crystal, symmetry, system, method, remark, result, measured
ordered Ga0.2Al0.8P, Imm2, at 1.5 GPa, DFT (PBE), -, volume 20.5 Å³/atom, -
As2Ga3P, Pmn21, -, LDA+SOC, -, calculated band gap 0.63 eV, -
ordered Cd0.5Hg0.5S0.75Se0.25, P3m1, +1% biaxial strain in the (10-10) plane, PET-OMat-S (machine-learned potential), without LO-TO splitting, highest zone-center phonon frequency 267 cm-1, -
ordered Ge0.25Si0.75O2, Cmmm, +0.5% biaxial strain in the (001) plane, rigid-ion Morse (force field), -, "energy relative to the unstrained cell 0.572 meV/atom; mean in-plane stress, positive in tension 2.083 GPa", -
CdSbSnBr, Pmmn, -1.5% uniaxial strain along [010], r2SCAN meta-GGA, -, density of states within about 0.2 eV of the Fermi level 0.241 states/eV per atom, -
BrMg2P, R3m, -, SevenNet-0 (machine-learned potential), -, volume 27.4 Å³/atom, -
ordered InSb0.25As0.5P0.25, P-42m, -, DFT (PBE), without LO-TO splitting, highest zone-center phonon frequency 268 cm-1, -
calcium metal (Ca), Im-3m, -, DFT (PBEsol), -, density of states within about 0.2 eV of the Fermi level 1.543 states/eV per atom; elastic constant C11 13.81 GPa; elastic constant C12 17.73 GPa; elastic constant C44 11.71 GPa, -
KMgSb, P4/nmm, "-3% biaxial strain in the (001) plane, other dimensions held", PET-OMat-S (machine-learned potential), -, "energy relative to the unstrained cell 11.50 meV/atom; mean in-plane stress, positive in tension -1.980 GPa", -
Fe6P17Tm6, I-43m, -, DFT (PBE), -, volume 16.8 Å³/atom, -
rocksalt lanthanum monoarsenide, Fm-3m, "-3.6% biaxial strain in the (001) plane, other dimensions held", r2SCAN meta-GGA, doubtful, density of states within about 0.2 eV of the Fermi level 0.063 states/eV per atom, -
ordered Mg0.5Cd0.5Se, P3m1, on the lattice of MgZnSe2, PBEsol0, -, calculated band gap 3.13 eV, -
CaGe2Pd2, I4/mmm, on the lattice of CaNi2Ge2, DFT (PBEsol), -, mean distance to the nearest neighbour 2.504 Å; mean distance from the Pd site to its 4 nearest neighbours 2.410 Å, -
ordered Si0.5Ge0.25Sn0.25, P3m1, -, DFT (PBE), -, density of states within about 0.2 eV of the Fermi level 0.103 states/eV per atom, -
CsRbSnF6, P3m1, "+2% biaxial strain in the (10-10) plane, other dimensions held", DFT (PBEsol), -, "energy relative to the unstrained cell 0.996 meV/atom; mean in-plane stress, positive in tension 0.929 GPa", -
Ag3Cu3Sn2, R3m, -, LAK, doubtful: it includes the strain energy of another functional's geometry, formation energy 0.16 eV/atom, -
Al2InN6Sc3, C2/m, on the lattice of Sc3Al2GaN6, DFT (PBEsol), -, lowest optical phonon at the zone centre (negative if imaginary) 27.77 cm⁻¹, -
cuprite (red copper oxide), -, "+2% uniaxial strain along [110], other dimensions held", DFT (PBEsol), -, mean electron effective mass 0.94 m_e, unstrained Cu2O (Pn-3m): electron mass = 1 m_e
alpha-PbO2-type tin(IV) oxide, Pbcn, -0.75% uniaxial strain along [100], HSE03, -, calculated smallest direct gap 2.861 eV, "SnO2 (Pbcn): band gap = 3.74 eV (film, optical transmission)"
ordered GeZr0.5Hf0.5O3, Pmm2, -, DFT-LDA, doubtful: it includes the strain energy of another functional's geometry, formation energy -2.63 eV/atom, -
Mn2V, P-3m1, -, PET-OMat-S (machine-learned potential), -, lowest optical phonon at the zone centre (negative if imaginary) -56.36 cm⁻¹, -
MoNbS4, -, "isolated sheet, +1% biaxial strain in its plane", MS2, -, density of states within about 0.2 eV of the Fermi level 0.416 states/eV per atom, -
C2MoZr, P4/mmm, -, PET-MAD-S 1.6 (machine-learned potential), -, volume 11.5 Å³/atom, -
C2Hf3, P63/mmc, -, SCAN, doubtful: it includes the strain energy of another functional's geometry, formation energy -0.84 eV/atom, -
CrLi3Ni4O8, C2/m, -, PBE+U, -, net magnetic moment 0.56 μB/atom, -
Mo3ReSe8, Pmm2, -, r2SCAN+rVV10, -, density of states within about 0.4 eV of the Fermi level 0.233 states/eV per atom, -
2H-SiC, P63mc, -, DFT (PBEsol), -, hole mass (harmonic mean over directions) 0.733 m_e; shear modulus (Hill average) 184.7 GPa; Young's modulus (Hill average) 433.8 GPa; elastic constant C11 503.5 GPa; elastic constant C12 110.3 GPa, "SiC (phase not stated): hole mass = 1 m_e, shear modulus = 165 GPa; SiC (α, P63mc): Young's modulus = 483 GPa"
AgMnO3Tl, Pnma, -, PBE+U, -, lattice constant a 13.49 Å; lattice constant b 3.727 Å; lattice constant c 8.475 Å, -
ordered Ba0.5Ca0.5TiO3, Amm2, -, TPSS, -, mean electron effective mass 0.65 m_e, -
AlFe2Mo, I4/mmm, -3% biaxial strain in the (001) plane, r2SCAN meta-GGA, -, net magnetic moment 0.00 μB/atom, -
ordered Hg0.5Cd0.5Se, P3m1, -, DFT (PBE), -, bulk modulus 44 GPa, -
O8Ti3V, C2/m, +3.6% shear strain between [010] and [100], DFT (PBE), doubtful, density of states within about 0.4 eV of the Fermi level 0.280 states/eV per atom; spin polarisation near the Fermi level 89.55 %, -